Simulation summary

| Formula | Symmetry | Case | Method | Remark | Result | experimental value |
|---|---|---|---|---|---|---|
| tetragonal Hf3ZrO8 | I-42m, #121 | biaxially strained by +1% in the (001) plane | DFT (PBEsol) | without LO-TO splitting | ω_max(Γ) 682 cm^-1 | - |
| monoclinic RhZn13 | C2/m, #12 | - | TASK | - | density of states within about 0.4 eV of the Fermi energy 0.176 states/eV per atom | - |
| hexagonal CaAuAs | P-6m2, #187 | - | DFT (PBEsol) | - | volume per atom 22 Å³/atom | - |
| rhombohedral Cu6Pb | R-3m, #166 | - | hybrid DFT (HSE06) | - | density of states within about 0.2 eV of the Fermi energy 0.237 states/eV per atom | - |
| rhombohedral Ga5Al2As5Sb2 | R3m, #160 | +3% uniaxial deformation along [0001] | DFT (r2SCAN) | - | lattice parameter a 4.089 angstrom; lattice constant c 72.63 angstrom; mass density 4.834 g/cc; mean nearest-neighbour distance 2.513 angstrom; d_min(Sb–first shell) 2.585 angstrom; distance from Sb to its farthest first-shell neighbor 2.704 angstrom | - |
| rhombohedral TiBi2AlO6 | R3, #146 | - | MACE-MPA-0 (machine-learned potential) | without LO-TO splitting | ω_max(Γ) 594 cm^-1 | - |
| monoclinic In3GaS4 | Cm, #8 | biaxially strained by -1% in the (100) plane | r2SCAN+D3(BJ) | - | distance from In to its farthest first-shell neighbor 2.765 angstrom; (100) out-of-plane strain 0.661 % | - |
| tetragonal carbon ditelluride | P4_2/mnm, #136 | - | B3PW91 | - | computed E_gap 2.2 eV | - |
| trigonal InGa3Al4N8 | P3m1, #156 | +1.5% uniaxial deformation along [0001] | DFT (r2SCAN) | - | volume per atom 12 Å³/atom | - |
| Cr3Pt5 | P4/mmm | - | DFT (r2SCAN) | - | compression modulus 204 GPa | - |
| tetragonal magnesium gallium selenide | P-42m, #111 | - | DFT (PBEsol) | - | CBM effective mass 0.15 m_e | - |
| tetragonal Pb2Li2STeF2 | P4mm, #99 | - | HSE06+BSE | - | median optical transition energy 4.314 eV | - |
| monoclinic Ga2NP | Cm, #8 | - | DFT (LDA) | - | density of states within about 0.4 eV of the Fermi energy 0.029 states/eV per atom | - |
| A15 Mo3Al | Pm-3n, #223 | +1% uniaxial deformation along [111] | SG4 | - | density of states within about 0.2 eV of the Fermi energy 0.446 states/eV per atom; E_strain 1.266 meV per atom; uniaxial stress σ (positive in tension) 2.865 GPa | - |
| monoclinic NiTaNb2W4 | C2/m, #12 | - | PET-OMAD-S (machine-learned potential) | - | volume per atom 16 Å³/atom | - |
| Rh2CoAl4 | P4/mmm | - | hybrid DFT (HSE06) | - | computed E_gap 0.0 eV | - |
| monoclinic Cr2CdC | Cm, #8 | up-up-down spin configuration | DFT (r2SCAN) | doubtful | magnetization M 0.2 Bohr magnetons per atom | - |
| trigonal Zr2N2Te | P-3m1, #164 | +0.75% uniaxial deformation along [11-20] | r2SCAN-L | - | density of states within about 0.2 eV of the Fermi energy 0.113 states/eV per atom | - |
| orthorhombic Pb2AsP | Amm2, #38 | - | DFT (r2SCAN) | - | ΔEf 0.1 eV atom⁻¹ | - |
| monoclinic AuSbSe | C2/m, #12 | under 6 GPa | DFT (r2SCAN) | - | computed E_gap 0.0 eV | - |
| trigonal Pt3Pb3Se5Te | P3m1, #156 | - | DFT (PBEsol) | - | ΔEf -0.2 eV atom⁻¹ | - |
| fluorite-type tin dioxide | Fm-3m, #225 | - | MACE-MPA-0 (machine-learned potential) | - | volume per atom 11 Å³/atom | SnO2 (P42/mnm): volume 11.91 Å³/atom (diffraction) |
| orthorhombic Zr2Ag2Ga3Sn | Fmmm, #69 | - | DFT (PBEsol) | - | compression modulus 113 GPa | - |
| NiVO3 | R-3 | - | MACE-MPA-0 (machine-learned potential) | without LO-TO splitting | ω_max(Γ) 606 cm^-1 | - |
| PdCoNi2B4 | Pm | - | WC | doubtful: it includes the strain energy of another functional's geometry | ΔEf -0.2 eV atom⁻¹ | - |
| hexagonal YZnSn | P6_3/mmc, #194 | biaxially strained by +1% in the (0001) plane | DFT (r2SCAN) | - | lattice parameter a 4.598 angstrom; mass density 6.663 g/cc; mean nearest-neighbour distance 2.850 angstrom | - |
| MgRuIn | Amm2 | -3.6% biaxial strain in the (001) plane, other dimensions held | OFR2 | - | density of states within about 0.2 eV of the Fermi energy 0.392 states/eV per atom | - |
| hexagonal Ta6FeAl2 | P-62m, #189 | - | DFT (r2SCAN) | - | computed E_gap 0.0 eV | - |
| cubic MnRhCoSi | F-43m, #216 | biaxially strained by -1% in the (001) plane | DFT (PBEsol) | - | density of states within about 0.2 eV of the Fermi energy 0.298 states/eV per atom; mean carrier speed at the Fermi energy 5.408 10⁵ m/s; spin polarisation near the Fermi level 72.17 %; maximum spin magnetic moment on a single atom 3.275 Bohr magnetons; magnetocrystalline anisotropy energy (positive for an easy axis) 0.030 meV per atom; MCA energy density (+ easy axis, − easy plane) 0.409 MJ/m³ | - |
| trigonal TaMo3Se3Te5 | P3m1, #156 | - | DFT (r2SCAN) | - | density of states within about 0.4 eV of the Fermi energy 0.268 states/eV per atom | - |
| scheelite-type yttrium orthovanadate | I4_1/a, #88 | biaxially strained by -1.2% in the (100) plane | OFR2 | doubtful | CBM effective mass 3.13 m_e | - |
| orthorhombic Ti2Br5Cl | Amm2, #38 | cell parameters taken from Zr2Br5Cl | HSE06+D3(BJ) | - | computed E_gap 1.9 eV | - |